Calculated properties

Task: estimate the G₀W₀@r2SCAN (with r2SCAN's spin-orbit coupling added) result for ordered Mg0.2Zn0.8Te (#156).
Answer: computed least direct gap by G0W0 with spin-orbit coupling 2.36 eV and computed excess of the least direct gap over the band gap by G0W0 with spin-orbit coupling 0.00 eV

Q: What does HSE06 hybrid DFT give for LuTiTaO6 (#14)?
A: The computed least direct gap is 5.33 eV, the density is 8.00 g/cm³ and the energy above competing phases is 5 meV/atom.

Q: What does Boltzmann equation in PET-MAD, on a structure that the potential relaxed and DFT didn't give for MgZn2O3 (#44) (temperature: 300)?
A: The mean lattice thermal conductivity at 300 K by the Boltzmann equation in a learned potential is 35.46 W/(m K), the lattice thermal conductivity in its best direction at 300 K by the Boltzmann equation in a learned potential is 39.82 W/(m K), the lattice thermal conductivity in its worst direction at 300 K by the Boltzmann equation in a learned potential is 32.41 W/(m K), the ratio of the best direction's lattice thermal conductivity to the worst's at 300 K by the Boltzmann equation in a learned potential is 1.23, the mean lattice thermal conductivity with one isotope of each element at 300 K by the Boltzmann equation in a learned potential is 38.30 W/(m K) and the mean width of the phonons, as a share of their frequency, at 300 K by the Boltzmann equation in a learned potential is 0.92 %.

Task: estimate the r2SCAN+rVV10 result for SrAs (P-62m).
Answer: net moment 0.0 μB/atom

Q: What does r2SCAN+rVV10 give for KHg2NbMo2Te3Se3 (#157)?
A: The density is 7.47 g/cm³.

Task: estimate the r2SCAN+rVV10 result for Cu2TiTe3 (#59).
Answer: net moment 0.0 μB/atom

Q: What does the Bethe-Salpeter equation (on r2SCAN's bands) give for Rb7Na3Er4(IO3)F21 (#160)?
A: The binding energy of the lowest singlet exciton by the Bethe-Salpeter equation is 2.650 eV, the height of the lowest singlet exciton above the lowest triplet is 932.0 meV, the best-polarised oscillator strength of the first bright exciton is 0.5 per nm³, the total oscillator strength of the first bright exciton is 0.35 per nm³, the separation of the lowest singlet from the first that isn't dark is 0.000 meV and the height of the first bright exciton above the lowest singlet is 239 meV.

Q: What does Boltzmann equation in PET-MAD, on a structure that the potential relaxed and DFT didn't give for W5MoO12 (P212121) (temperature: 300, grain: 50)?
A: The share of the lattice thermal conductivity that is tunnelling between modes at 300 K by the Boltzmann equation in a learned potential is 2.38 %, the share of the heat-carrying phonons' scattering that is by four-phonon collisions at 300 K by the Boltzmann equation in a learned potential is 1.7 %, the free path beyond which half of the heat is carried at 300 K by the Boltzmann equation in a learned potential is 132.7 nm, the lattice thermal conductivity along a at 300 K by the Boltzmann equation in a learned potential is 17.13 W/(m K), the lattice thermal conductivity along b at 300 K by the Boltzmann equation in a learned potential is 16.55 W/(m K) and the lattice thermal conductivity along c at 300 K by the Boltzmann equation in a learned potential is 14.28 W/(m K).

Q: What does r2SCAN, Reuss's bound at 300 K give for α-Y2Si2O7 (P-1)?
A: The Reuss bulk modulus at 300 K by r2SCAN is 128.5 GPa.
In the lab, Y2Si2O7 (γ, P21/c) shows a bulk modulus of 112 GPa (ceramic).

Task: estimate the DD-r2SCANH with spin-orbit coupling result for Cu2AuTaTe4 (#111).
Answer: excess of the least direct gap over the band gap by DD-r2SCANH 0.63 eV

Task: estimate the r2SCAN meta-GGA result for CaMg2Rh (#62).
Answer: bulk modulus 57 GPa

Q: What does Meep, on r2SCAN+rVV10 with the gap of HSE06 give for Hg2In4O2SeS4Cl2 (#6)?
A: The wire grid's extinction ratio at 193 nm is 41.6 dB and the wire grid's transmittance at 193 nm is 27 %.

Q: What does r2SCAN+rVV10 give for Ag2HgSnTe2Se2 (#5)?
A: The energy of formation is -0.2 eV/atom.

Q: What does r2SCANh give for YMg5Al9C10 (#1)?
A: The computed least direct gap is 2.43 eV, the computed band gap with spin-orbit coupling is 2.39 eV, the density is 3.21 g/cm³ and the energy above competing phases is 40 meV/atom.

Q: What does r2SCAN meta-GGA give for Nb6NiIn (#200)?
A: The Fermi velocity is 2.90 10⁵ m/s.

Task: estimate the DFT (PBEsol) result for La2Zn3Al5 (#99).
Answer: net moment 0.0 μB/atom

Q: What does r2SCAN+U give for BiMnAlO5 (#55)?
A: The density is 6.93 g/cm³ and the energy above competing phases is 15 meV/atom.

Q: What does optB86b-vdW give for PtGe2 (platinum digermanide) (#64)?
A: The volume is 18 Å³/atom.
When PtGe2 (Pnnm) is measured, the volume is 17.39 Å³/atom (diffraction).

Q: What does r2SCAN+rVV10 give for fully lithiated graphite (LiC6)?
A: The mean linear thermal expansion at 300 K in the full quasi-harmonic approximation by r2SCAN is 15.5 10⁻⁶/K, the share of the positive part of the expansion at 300 K that modes with a negative Grüneisen parameter cancel, by r2SCAN is 0.00 % and the product of Young's modulus and the square of r2SCAN's mean linear expansion at 300 K with dispersion forces is 62.1 J/(m³ K²).

Task: estimate the HSE06 hybrid DFT result for Ba4Bi2S (Pbam).
Answer: computed band gap 0.6 eV

Task: estimate the phonons at Γ and the response to a field (r2SCAN) result for Ag2CdGeTe4 (#82) (temperature: 900, bands: hse06, carriers: holes, doping: 19).
Answer: static permittivity, as AMSET was given it 14.2 and polar phonon's effective energy 16 meV

Task: estimate the r2SCAN+U result for Ni7O8 (#225).
Answer: net moment 0.0 μB/atom

Task: estimate the HSE06 hybrid DFT result for Mg2HgTe3 (#43).
Answer: computed least direct gap 1.99 eV

Q: What does r2SCAN meta-GGA give for Zr2GaC (P63/mmc)?
A: The energy of formation is -0.8 eV/atom.